Computed values

gallium(II) selenide (GaSe) in P6_3/mmc, constrained to the GaS lattice by rVV10 (remark: without LO-TO splitting) → highest phonon wavenumber at q = 0 (without LO–TO splitting) 318 cm⁻¹; vs experiment: unstrained GaSe (hexagonal layered (beta), P63/mmc): highest zone-centre phonon 306.4 cm⁻¹ (single crystal, Raman scattering)
ZnGa4P4S in R3m by r2SCAN → mean atomic volume 20 Å3/atom
BaPtAlIn in Cm by PBEsol → highest Γ-point phonon frequency of the simulation cell 303.6 cm⁻¹
ordered Zr2BTe0.5Se0.5 in P-6m2 by AM05 → formation energy per atom -1.0 eV per atom
V6Mo3AlZn2 in Immm by MACE-MPA-0 (machine-learned potential) → transverse sound velocity vt of the polycrystalline aggregate 2.875 km s⁻¹, θD from the mean sound velocity 399.3 K
ordered Sn0.5Ge0.5S0.25Te0.5Se0.25 in Pm by r2SCAN (remark: doubtful: it includes the strain energy of another functional's geometry) → formation energy per atom -0.2 eV per atom
TiPd7 in Fm-3m, +3% biaxial strain in the (001) plane, other dimensions held by GFN1-xTB (tight binding) → total energy per atom referenced to zero strain 25.60 meV per atom, mean in-plane stress σ∥ (positive = tensile) 8.007 GPa
orthorhombic vanadia in Pmmn, (001) in-plane biaxial strain of +0.5% by PBEsol → calculated VBM–CBM gap 1.7 eV; vs experiment: unstrained V2O5 (orthorhombic Pmmn): optical gap 2.08 eV (powder, 300 K, UV-vis diffuse reflectance)
ScInAlN3 in P3m1 by HSE06 → mean atomic volume 11 Å3/atom
InAl2P3 in I-4m2, at 8 GPa by DD-RSH-CAM → calculated VBM–CBM gap 2.2 eV
Bi2OSe2 in Cmc21 by PET-OMat-S (machine-learned potential) → mean atomic volume 26 Å3/atom
MgMnPt2 in Pmmm by LDA (VWN) → total magnetic moment per atom 0.0 μB per atom